r²SCAN+U gives 2H-BaCoO3 (P63/mmc) a volume of 13.2 Å³/atom. As measured, BaCoO3 (P-6m2) has a volume of 13.11 Å³/atom (diffraction).

r²SCAN+U predicts that NiMo2O6 (C2/m) has a volume of 12.0 Å³/atom.